Calculations on BiRe2O6 [C2/c, no. 15] with r²SCAN yield a volume of 12 Å³ per atom.

Calculations on Ni20Be3B6 [Fm-3m, no. 225] with r²SCAN yield a volume of 9 Å³ per atom.

With r²SCAN, we obtain for LiMn6Ge4Bi2 [P6/mmm, no. 191] a volume of 18 Å³ per atom.

Calculations on TlBaSe2 [I-42m, no. 121] with r²SCAN+rVV10 yield a volume of 30 Å³ per atom.

With HSE06, we obtain for LuGaTeO6 [P312, no. 149] a volume of 12 Å³ per atom.

With r²SCAN, we obtain for CaCd(CO3)2 [R-3, no. 148] a volume of 12 Å³ per atom.

With r²SCAN, we obtain for EuYN2 [P4/nmm, no. 129] a volume of 15 Å³ per atom.

With r²SCAN+rVV10, we obtain for ArFeF4 [P21/c] a volume of 16 Å³ per atom.

Experimentally, VO (Fm-3m) has a volume of 8.57 Å³/atom (diffraction). Calculations on vanadium monoxide (VO) [P63/mmc, no. 194] with r²SCANh yield a volume of 10 Å³ per atom.

With r²SCAN+rVV10, we obtain for TaNI [Pmmn, no. 59] a volume of 22 Å³ per atom.

With PBE, we obtain for Gd2NiO4 [I4/mmm, no. 139] a volume of 13 Å³ per atom.

In the lab, BaFe2O4 (Cmc21) shows a volume of 15.40 Å³/atom (diffraction). With r²SCAN+U, we obtain for barium monoferrite (BaFe2O4) [Cmc21, no. 36] a volume of 16 Å³ per atom.

Calculations on WMnB [P4/m, no. 83] with r²SCAN yield a volume of 11 Å³ per atom.

As measured, AlF3 (R-3c) has a volume of 10.92 Å³/atom (diffraction). With r²SCAN, we obtain for aluminium fluoride (AlF3) [Cmmm, no. 65] a volume of 12 Å³ per atom.

With r²SCAN, we obtain for W2IrB6 [Cmcm, no. 63] a volume of 9 Å³ per atom.

When FeSb2 (Pnnm) is measured, the volume is 20.32 Å³/atom (diffraction). Calculations on FeSb2 [Pnnm] with r²SCAN+rVV10 yield a volume of 21 Å³ per atom.

With r²SCAN, we obtain for Ba2Mn3CoAs4 [C2/c, no. 15] a volume of 23 Å³ per atom.

With r²SCAN+rVV10, we obtain for YTeCl [Pmmn, no. 59] a volume of 33 Å³ per atom.

Calculations on OsReCl6 [P-31m] with r²SCAN yield a volume of 25 Å³ per atom.

With r²SCAN, we obtain for calcium peroxide (CaO2) [Pnma, no. 62] a volume of 13 Å³ per atom.

Calculations on LaTaO3(TeO3) [Cmc21, no. 36] (no spin) with PBE yield a volume of 14 Å³ per atom.

In experiments on LaNbO4 (C2/c), the volume is 13.95 Å³/atom (diffraction). Calculations on LaNbO4 [I41/amd] with r²SCAN yield a volume of 17 Å³ per atom.

With r²SCAN+rVV10, we obtain for Sc2BeC2 [I4/mmm] a volume of 13 Å³ per atom.

Calculations on KNaNi2O4 [Cmcm, no. 63] with r²SCAN+U yield a volume of 11 Å³ per atom.

With r²SCAN+rVV10, we obtain for RaMnO2 [Cmcm] a volume of 17 Å³ per atom.

With r²SCAN, we obtain for VSeCl [I41md, no. 109] a volume of 22 Å³ per atom.

Calculations on NbNiPt [P42nm] (no spin) with r²SCAN yield a volume of 15 Å³ per atom.

Calculations on triiron boride (Fe3B) [I-42m, no. 121] with PBE yield a volume of 10 Å³ per atom.

With r²SCAN, we obtain for BaPdH3 [Pm-3m] a volume of 13 Å³ per atom.

Calculations on CsAsF6 [P42/mmc] with PBE yield a volume of 39 Å³ per atom.

With r²SCAN+rVV10, we obtain for HfZrO2S2 [R3m, no. 160] a volume of 17 Å³ per atom.

With r²SCAN+U, we obtain for Na2CoRuO4 [P2/m] a volume of 11 Å³ per atom.